With PBEsol, we obtain for a sheet of In2TeSe (+1.5% biaxial strain in its plane) a calculated band gap Eg of 1.2 eV.

With PBEsol, we obtain for CoTi (space group Pm-3m) a formation energy per atom of -0.4 eV atom⁻¹. In the lab, it shows a formation enthalpy of -82.6 kJ/mol (298 K, direct synthesis calorimetry).

With LDA, we obtain for InGaPAs (space group R3m) (remark: without LO-TO splitting) a highest Γ-point phonon frequency of 322 cm⁻¹.

Calculations on PtSb (space group P6₃/mmc) (on the lattice of PtBi) with MACE-MPA-0 (machine-learned potential) yield a shear modulus (VRH average) of 25.42 GPa, a Young's modulus (Voigt–Reuss–Hill average) of 68.60 GPa, a stiffness matrix element C11 of 105.2 GPa, a stiffness matrix element C12 of 57.86 GPa, a stiffness matrix element C13 of 46.14 GPa and a stiffness matrix element C33 of 185.9 GPa.

With PBEsol, we obtain for Sn₃As₂ (space group Pn-3m) (at 1 GPa) a cell length a of 6.642 Å, a ρ of 5.734 g/cm³, a mean distance to the closest neighbouring atom of 2.876 Å, a distance from tin to the closest atom in its first coordination shell of 2.876 Å, a largest Sn–ligand distance in the first coordination shell of 2.876 Å and a volumetric strain of -1.994 %.

With HSE06@PBE, we obtain for HfZrO₄ (space group P-3m1) (+6.75% shear strain between [1-100] and [11-20]) a calculated band gap Eg of 6.0 eV.

Calculations on CrO3 (space group Ama2) (+3% uniaxial strain along [100], other dimensions held) with PBE+D3(BJ) yield an elastic strain energy of 3.324 meV per atom and a σ (uniaxial, tension positive) of 2.819 GPa.

With LDA, we obtain for Sr2FeOsO6 (space group P4/mmm) a net magnetic moment μ of 0.5 μB per atom.

With PBE, we obtain for SnSiO₄ (space group P2₁) (at 6 GPa) a conduction-band effective mass of 0.39 m_0.

With LDA, we obtain for PbGeF8 (space group C2/m) a cell volume per atom of 12 Å³/atom.

Calculations on FeCoPtNi (space group Pmmm) with SevenNet-l3i5 (machine-learned potential) yield a shear modulus (VRH average) of 80.35 GPa, a Young's modulus (Voigt–Reuss–Hill average) of 212.9 GPa, an isotropic Poisson ratio (VRH) of 0.325, a polycrystalline longitudinal sound velocity of 4.981 km s⁻¹, a polycrystalline transverse sound velocity of 2.537 km s⁻¹ and a Debye temperature from elastic constants of 367.1 K.

Calculations on Nb₂Zr₂C₃N (space group R-3m) with PBEsol yield a formation energy per atom of -0.9 eV atom⁻¹.